Computed values

WC gives YSc intermetallic (P-6m2) (-0.75% uniaxial deformation along [0001]) a DOS near E_F (about ±0.2 eV) of 1.840 states/eV per atom and an average band velocity magnitude at E_F of 2.717 10⁵ m/s. TPSS gives cadmium(II) fluoride (P6_222) a calculated bandgap energy of 4.13 eV. Experiment gives CdF2 (Fm-3m) a band gap of 7.8 eV (an indirect gap, at an unstated temperature). GGA-PBEsol gives a two-dimensional crystal of HfPtSSe3 (strained +2% along both in-plane axes) an E_strain of 7.471 meV atom⁻¹ and an average in-plane stress (tensile positive) of 1.624 N/m. optB88-vdW predicts that zinc manganese telluride (ZnMnTe2) (Pmmm) ((010) plane strained biaxially by +0.75%) has a calculated bandgap energy of 0.00 eV. Experimentally, unstrained ZnMnTe2 (alloy, F-43m) has an optical gap of 2.0 eV (UV-vis-NIR absorption edge). HSE predicts that manganese cobalt oxide (Mn2CoO3) (P-3m1) has a total magnetic moment per atom of 0.00 μB/atom. GGA-PBEsol predicts that ordered Ge0.5Si0.5O2 (F-43m) has an a-axis lattice constant of 7.688 Å, a density of 2.407 g/cm^3 and a mean nearest-neighbour distance of 1.628 Å. GGA-PBE predicts that SbGa7PAs7 (Cm) has a density of 5.011 g/cm^3, a mean nearest-neighbour distance of 2.480 Å, an a-axis lattice constant of 27.76 Å, a lattice parameter b of 4.034 Å, a lattice parameter c of 6.990 Å and a ∠(a, c) of the conventional cell of 99.46 °. PET-OMat-S (machine-learned potential) gives Ge5SiN8 (F-43m) (remark: without LO-TO splitting) an ω_max(Γ) of 814 cm⁻¹.